Ag2MgSiSe4 [Pmn21] by HSE06 => minimum optical phonon frequency ω_min at the Γ point (imaginary modes negative) 28.77 cm^-1
CdZn4S2Te3 [R3m], +1.6% biaxial strain in the (10-10) plane, other dimensions held by r2SCAN => calculated band gap Eg 0.76 eV
tantalum nickel silicide Ta2NiSi2 [Immm] by SevenNet-0 (machine-learned potential) => minimum optical phonon frequency ω_min at the Γ point (imaginary modes negative) 47.19 cm^-1
barium selenide Ba2Se3 [I41md] by HSE06 => calculated direct band gap 1.647 eV
orthorhombic NiSi [Pnma] by r2SCAN => unit cell dimension a 5.121 angstrom, b-axis lattice constant 3.343 angstrom, unit-cell edge length c 5.558 angstrom, crystallographic density Dx 6.056 g/cm³, mean nearest-neighbour distance 2.263 angstrom, shortest Si nearest-neighbour distance 2.263 angstrom; vs lab value: a = 5.18, b = 3.34, c = 5.62 Å (diffraction, on the paper's own axes), density = 5.86 g/cm³ (B31 (MnP type))
Hg2Cd2Se3Te [Pm], -1.5% biaxial strain in the (100) plane by HSE06 => calculated direct band gap 0.331 eV
AuGeAs2 [C2/m] by r2SCAN-L => volume 20.7 Å3/atom
Ga4Te5S [Cm] by PBEsol => volume 31.7 Å3/atom
Zr-Ir-Pd compound Zr6IrPd [I4/mmm] by MS-B86bl => formation energy from the elements -0.43 eV/atom
CdHgZn2Te4 [Amm2] by PBEsol => minimum optical phonon frequency ω_min at the Γ point (imaginary modes negative) 23.82 cm^-1, Tr(κL)/3 at 300 K 2.880 W/(m K), mean κ_lat of the monoisotopic crystal at T = 300 K 2.914 W/(m K)
AsSCl [P3m1] by HSE06+D3(BJ) => K0 34 GPa
Cr2S3Se [P3m1], pressure: 6 GPa by PET-MAD-S 1.6+D3(BJ) (machine-learned potential) => minimum optical phonon frequency ω_min at the Γ point (imaginary modes negative) 56.70 cm^-1
Ta-Ti-Rh compound Ta3TiRh4 [I4/mmm] by r2SCAN+rVV10 (remark: doubtful: it includes the strain energy of another functional's geometry) => formation energy from the elements -0.54 eV/atom
tin lead silicide Sn5Pb3Si2 [Cm] by r2SCAN => density of states within about 0.2 eV of the Fermi energy 0.101 states/eV per atom
InCu2BTeSe3 [P1] by PBEsol => volume 21.3 Å3/atom
V-Cr-Mo compound V4CrMo5 [Amm2] by MACE-MPA-0 (machine-learned potential) => polycrystalline shear modulus in the Voigt-Reuss-Hill approximation 85.32 GPa, VRH-averaged elastic modulus E 232.4 GPa, Γ-point frequency of the computational cell's topmost phonon branch 296.8 cm^-1, alloy formation enthalpy from the I4/mmm parent compounds V2Cr3 and V2Mo3 20.47 meV atom⁻¹, νH 0.362, isotropic aggregate VP 6.832 km/s
Hf-Ir-In compound HfIr2In [P4/mmm] by PBEsol => electron-phonon resistivity at 300 K 8.4 μΩ-cm
W-Nb-Mo compound WNbMo6 [Amm2] by HSE06 => calculated band gap Eg 0.00 eV
magnesium zinc sulfide Mg4ZnS5 [R3m] by LDA => harmonic mean of the directional hole effective masses 0.585 m_e
indium aluminum nitride InAl3N4 [P3m1], +1.6% isotropic strain within the (0001) plane by LDA => strain energy Es 6.698 meV atom⁻¹, avg. in-plane stress (+ = tension) 5.839 GPa
potassium nitride KN3 [R-3m] by PBEsol => electron band mass 1.09 m_e
double perovskite Sr2AlTaO6 [Fm-3m], -2.4% uniaxial strain along [001] by PBEsol => volume 11.6 Å3/atom
Zr-V-Ir compound Zr2V3Ir [R-3m] by rev-vdW-DF2 (remark: doubtful: it includes the strain energy of another functional's geometry) => formation energy from the elements -0.43 eV/atom
Rh4NiAu [P4/mmm] by HSE06 => minimum optical phonon frequency ω_min at the Γ point (imaginary modes negative) 76.40 cm^-1